{"compound": "AlSb", "space_group": "F-43m", "system": "at 1 GPa", "method": "PBE+SOC", "volume [Å³/atom]": 29.7, "lab value": "AlSb (F-43m) at ambient pressure: volume = 28.86 Å³/atom (diffraction)"}